Computed values

Task: estimate the r2SCAN result for Ta5Ni2Ge [Fmmm] (no spin).
Answer: cell volume per atom 15.7 Å³/atom

Q: What does HSE06 give for SiH3Br [Cmc21]?
A: The calculated minimum direct band gap is 6.08 eV.

Q: What does r2SCAN+rVV10 give for orthorhombic Bi₂O₃ (bismuth oxide) [Pnma]?
A: The ΔHf is -1.23 eV/atom.
As measured, Bi2O3 (P21/c) has a formation enthalpy of -573.9 kJ/mol.

Q: What does PBE give for BaSnS3 [Pnma]?
A: The net spin moment is 0.00 μB/atom.

Task: estimate the r2SCAN, harmonic result for tetragonal BaMg₂P₂ [I4/mmm] (element: Ba).
Answer: one-dimensional root-mean-square displacement of barium at 298 K from r2SCAN 0.142 angstrom

Q: What does r2SCAN give for RbGaH2 [Pnma]?
A: The cell volume per atom is 19.8 Å³/atom.
In the lab, it shows a volume of 19.94 Å³/atom (298 K, diffraction).

Q: What does HSE06 give for tetragonal BaAg(CN)₃ [P4/nmm]?
A: The calculated minimum direct band gap is 3.65 eV.

Q: What does r2SCAN give for Zr2NbRu [P4/mmm]?
A: The mass per unit volume is 8.29 g/cm³, the ΔE vs. competing phases is 80 meV per atom, the cohesion energy is 6.31 eV/atom and the density of states at the Fermi energy is 0.90 per eV per atom.

Q: What does r2SCAN give for rhombohedral TlFeO₂ [R32]?
A: The net spin moment is 0.00 μB/atom.

Task: estimate the r2SCAN result for rhombohedral Eu₃Cu₂P₃ [R3̄m].
Answer: cell volume per atom 20.9 Å³/atom

Q: What does r2SCAN+D4 give for matlockite-type bismuth oxychloride?
A: The mass per unit volume is 7.70 g/cm³.
Experiment gives it a density of 7.72 g/cm³ (288 K).

Q: What does PBEsol give for tetragonal Ag₃Sb [I4/mmm]?
A: The cell volume per atom is 19.4 Å³/atom.
In the lab, Ag3Sb (Pmm2) shows a volume of 18.93 Å³/atom (diffraction).